{"formula": "WTaMoRu5", "sg": "Cm", "xc": "DFT (LDA)", "remark": "doubtful: it includes the strain energy of another functional's geometry", "formation energy from the elements [eV atom⁻¹]": -0.07}
{"formula": "V5CuOs4", "sg": "P4/mmm", "xc": "DFT (PBEsol)", "density of states N(E) averaged over approximately EF ± 0.2 eV [states/eV per atom]": 1.248, "G_VRH [GPa]": 100.2, "Hill-averaged Young's modulus [GPa]": 268.6, "elastic stiffness c11 [GPa]": 388.3, "elastic stiffness c12 [GPa]": 231.7, "elastic stiffness c13 [GPa]": 243.8}
{"formula": "V2Hf2S5Se3", "sg": "Pm", "xc": "HLE17", "density of states N(E) averaged over approximately EF ± 0.4 eV [states/eV per atom]": 0.412, "degree of spin polarisation around EF [%]": 64.96, "maximum local spin moment [μB]": 1.788}
{"formula": "bcc V", "case": "-1% biaxial strain parallel to (111)", "xc": "AM05", "theoretical band gap [eV]": 0.00, "experimental value": "unstrained V (Im-3m): band gap = 0 eV (a metal, no gap)"}
{"formula": "CdMnSe2", "sg": "Cm", "case": "+0.8% biaxial strain parallel to (001)", "xc": "mBJ", "me* [m0]": 0.26}
{"formula": "ZrS", "sg": "P4/nmm", "xc": "hybrid DFT (HSE06)", "density of states N(E) averaged over approximately EF ± 0.2 eV [states/eV per atom]": 0.501}
{"formula": "MnTiVO4", "sg": "Cm", "xc": "hybrid DFT (HSE06)", "maximum local spin moment [μB]": 4.472}
{"formula": "Ag9Pd", "sg": "P4/m", "xc": "DFT (r2SCAN)", "volumetric mass density [g/cm^3]": 10.51, "mean NN distance [Å]": 2.857, "mean bond length between the Pd site and its 12 nearest neighbours [Å]": 2.872}
{"formula": "CaZnGe", "sg": "P6_3/mmc", "xc": "DFT (r2SCAN)", "density of states N(E) averaged over approximately EF ± 0.2 eV [states/eV per atom]": 0.191, "G_VRH [GPa]": 45.50, "Hill-averaged Young's modulus [GPa]": 107.6, "elastic stiffness c11 [GPa]": 157.7, "elastic stiffness c12 [GPa]": 31.51, "elastic stiffness c13 [GPa]": 25.88}
{"formula": "C10H12P2O4", "sg": "P-1", "xc": "rVV10", "atomic volume [A^3/atom]": 10.4}
{"formula": "2H-Si", "xc": "DFT (PBEsol)", "atomic volume [A^3/atom]": 20.0, "experimental value": "Si (Fd-3m): volume = 20.02 Å³/atom (298 K, diffraction)"}
{"formula": "Ag2LaYS4", "sg": "I-4m2", "xc": "DFT (PBEsol)", "hole effective mass mh* harmonically averaged over directions [m0]": 0.405}
{"formula": "InGa3AsBi3", "sg": "Amm2", "xc": "DFT (PBEsol)", "remark": "without LO-TO splitting", "highest optical phonon frequency at Γ [cm-1]": 214}
{"formula": "AlTi2BiO6", "sg": "I4mm", "xc": "PET-OMat-S (machine-learned potential)", "B0 [GPa]": 102}
{"formula": "NbCu2", "sg": "Immm", "xc": "MS-PBEl", "density of states N(E) averaged over approximately EF ± 0.2 eV [states/eV per atom]": 0.449, "mean Fermi velocity ⟨vF⟩ [10⁵ m/s]": 4.262}
{"formula": "Sn3SiO8", "sg": "I-42m", "case": "on the lattice of Zr3SiO8", "xc": "vdW-DF", "me* [m0]": 0.11}
{"formula": "C4H10Br2CuN10", "sg": "P-1", "xc": "r²SCAN+D3(BJ)", "remark": "doubtful", "hole effective mass mh* harmonically averaged over directions [m0]": 5.989}
{"formula": "Ta2V3Rh", "sg": "R-3m", "xc": "r²SCAN+D3(BJ)-ATM", "formation energy from the elements [eV atom⁻¹]": -0.29}
{"formula": "Ir5Sn2", "sg": "P4/mmm", "xc": "hybrid DFT (HSE06)", "formation energy from the elements [eV atom⁻¹]": 0.13}
{"formula": "ordered Ta0.5Nb0.5C", "sg": "P2/m", "case": "P4/mmm-ordered", "xc": "optB88-vdW", "density of states N(E) averaged over approximately EF ± 0.4 eV [states/eV per atom]": 0.346}
{"formula": "AgHg2AlS4", "sg": "I-42m", "xc": "PET-OMat-S (machine-learned potential)", "formation energy from the elements [eV atom⁻¹]": -0.44}
{"formula": "ZnAs2Te", "sg": "R3m", "xc": "HSE06+D3(BJ)", "theoretical direct gap Eg,dir [eV]": 1.285, "hole effective mass mh* harmonically averaged over directions [m0]": 0.247}
{"formula": "Pt4CoAl5", "sg": "P4/mmm", "xc": "hybrid DFT (HSE06)", "density of states N(E) averaged over approximately EF ± 0.2 eV [states/eV per atom]": 0.258, "degree of spin polarisation around EF [%]": 1.77, "maximum local spin moment [μB]": 1.499}
{"formula": "HfMo2S8", "sg": "C2/m", "xc": "r²SCAN-L", "remark": "doubtful: it includes the strain energy of another functional's geometry", "formation energy from the elements [eV atom⁻¹]": -0.66}
{"formula": "MnPd4CuGa2", "sg": "P4/mmm", "case": "at a pressure of 3 GPa", "xc": "DFT (r2SCAN)", "theoretical band gap [eV]": 0.00}
{"formula": "CrIr4Rh2Pd", "sg": "P-4m2", "xc": "DFT (r2SCAN)", "magnetization M [μ_B/atom]": 0.05}
{"formula": "TiPtSe4", "sg": "P2/m", "xc": "vdW-DF-C09", "remark": "doubtful: it includes the strain energy of another functional's geometry", "formation energy from the elements [eV atom⁻¹]": -0.67}
{"formula": "Hg4Sn4PNAs6", "sg": "P1", "xc": "SevenNet-0+D3(BJ) (machine-learned potential)", "lowest q = 0 optical phonon frequency ν_opt (minus sign if imaginary) [cm-1]": 17.12}
{"formula": "Ba5Ga6", "sg": "P-6m2", "case": "at the lattice parameters of Ba5Al6", "xc": "rev-vdW-DF2", "density of states N(E) averaged over approximately EF ± 0.4 eV [states/eV per atom]": 0.615}
{"formula": "ZrW2AlC4", "sg": "C2/m", "xc": "DFT (r2SCAN)", "density of states N(E) averaged over approximately EF ± 0.2 eV [states/eV per atom]": 0.287}
{"formula": "Pb2Ag2Bi2Se3S3", "sg": "Pm", "xc": "revTPSS", "remark": "doubtful: it includes the strain energy of another functional's geometry", "formation energy from the elements [eV atom⁻¹]": -0.33}
{"formula": "CoNi4", "sg": "I4/m", "xc": "DFT (r2SCAN)", "atomic volume [A^3/atom]": 10.5}